Calculated properties

TiAlMo12 (space group P2/m, monoclinic) by mBEEF → density of states within about 0.4 eV of the Fermi level 0.607 states/eV per atom
Mo4SSe5Te2 (space group P1, triclinic) by r2SCAN+rVV10 → lattice constant a 3.345 Å, lattice constant b 5.793 Å, lattice constant c 13.71 Å
La2Pt3GaSi4 (space group C222), Lu substituting for La, 1 in 6 by r2SCAN+D3(BJ)-ATM → density of states within about 0.4 eV of the Fermi level 0.304 states/eV per atom
Ti6AlAs2 (space group P31m, trigonal), neutral point defect V_{As}, 27-atom cell, μi = μi(pure element) by r2SCAN-L (remark: doubtful: it includes the strain energy of another functional's geometry) → formation energy 4.3 eV
MgZn2O3 (space group Amm2), Fe substituting for Zn (site 3 of 4), 1 in 8 by hybrid DFT (HSE06) (remark: doubtful) → computed widest gap near the Fermi level 1.140 eV [experiment: MgZn2O3 (alloy, P63mc): band gap 3.99 eV (film, optical transmission)]
Zr2Cr3Si (space group P63/mmc, hexagonal), point defect Mn_{Cr}, on 1 of 18 sublattice sites by DFT (r2SCAN) → density of states within about 0.4 eV of the Fermi level 0.841 states/eV per atom
K2NaIrH6 (space group Fm-3m) by SevenNet-l3i5 (machine-learned potential) → formation energy -0.3 eV per atom
Ti5Hf2C2N5 (space group P-1, triclinic), neutral point defect V_{N} (next to 6 Ti), 28-atom cell, μi = μi(pure element) by r2SCAN+SOC (remark: doubtful: it includes the strain energy of another functional's geometry) → formation energy 3.3 eV
ZrW2MoN2 (space group P4mm, tetragonal), (110) surface plane, 8.5 Å thick layer by optPBE-vdW → density of states within about 0.2 eV of the Fermi level 0.689 states/eV per atom
Ni5Pt3Sn8 (space group C2/m, monoclinic) by PET-OMat-S (machine-learned potential) → transverse speed of sound in a polycrystal 1.910 km/s, elastic Debye temperature 240.5 K
Pd4Ag5 (space group I4/mmm, tetragonal), (001) surface plane, 4.0 Å thick layer by DFT (PBEsol) → surface energy 1.5 J/m²
AgBi3O4Br2 (space group Amm2, orthorhombic), (110) surface plane, 3.9 Å thick layer by vdW-DF3-opt1 → computed band gap 2.2 eV
Sc6Pd5In (space group C2/m), neutral Pd vacancy (site 1 of 3), 24-atom cell by DFT (r2SCAN) → mean outward shift of the defect site's first shell of neighbours -0.027 Å, largest shift of a host atom 0.060 Å
Sb2SSeTe (space group C2/m) by rVV10 → volume 29 Å³ per atom
ScPbIO6 (space group P312, trigonal), neutral point defect I_{i}, 27-atom simulation cell by DFT (r2SCAN) → largest shift of a host atom 1.582 Å
Ti4Nb2Mo (space group P-1, triclinic) by DFT (r2SCAN) → volume 17 Å³ per atom
Sc3GaAl2N6 (space group Cm) by DFT (PBEsol) → bulk modulus 162 GPa
LuCo2Ge2 (space group I4/mmm, tetragonal), point defect In_{Ge}, on 1 of 10 sublattice sites by hybrid DFT (HSE06) → density of states within about 0.4 eV of the Fermi level 0.255 states/eV per atom
IrGa2 (space group P-62m), (10-10) surface, 12.3 Å film by DFT (LDA) (remark: doubtful: it includes the strain energy of another functional's geometry) → surface energy 1.7 J/m²
Nb2Pt9Au (space group P4/mmm, tetragonal) by r2SCAN+SOC → density of states within about 0.4 eV of the Fermi level 0.479 states/eV per atom
RaCd2Sb2 (space group P-3m1, trigonal), (10-11) surface plane, 11.1 Å thick layer by r2SCAN+SOC → electron affinity 3.0 eV
YAlCO (space group R-3m, rhombohedral), (11-20) surface plane, 3.4 Å thick layer by hybrid DFT (HSE06) → electron affinity 1.9 eV
Sr2Pd5P2 (space group P4/mmm, tetragonal) by HSE12s → density of states within about 0.4 eV of the Fermi level 0.292 states/eV per atom
Pd4Pt2CoAl2 (space group Cm) by EAM (force field) (remark: doubtful: it relaxed to a cell whose proportions differ from the given one's by over 8%) → volume 15 Å³ per atom
Sr2NiO3Cl (space group P4/nmm), (100) surface, 7.6 Å film by DFT (PBEsol) → work function 4.6 eV
MgSc3In2 (space group P4/mmm, tetragonal), (110) surface plane, 7.5 Å thick layer by DFT (PBEsol) → surface energy 1.2 J/m²
TiIrRhIn (space group I-4m2), Sn substituting for In, 1 in 8 by SCAN+rVV10 (remark: doubtful: it includes the strain energy of another functional's geometry) → substitution energy -0.1 eV
Mn6Co5Pt (space group Immm, orthorhombic), (001) surface plane, 6.1 Å thick layer by hybrid DFT (HSE06) → net magnetic moment 2.8 μB per atom
Cs2HOCl, (010)-oriented film, thickness: approx. 9 Å, indexing: ordered cell, substitution: K for outermost Cs by DFT (PBEsol) → electron affinity 1.5 eV
MgPb2Se3 (space group P-3m1, trigonal) by hybrid DFT (HSE06) → computed widest gap near the Fermi level 0.635 eV, computed gap between filled and empty levels 0.635 eV
CuBC4N4 (space group P-43m), Ta substituting for Cu, 1 in 4 by evGW0@r2SCAN → computed gap between filled and empty levels 2.155 eV
Au3AgCu2 (space group P4/mmm, tetragonal) by PET-OMat-S (machine-learned potential) → bulk modulus 126 GPa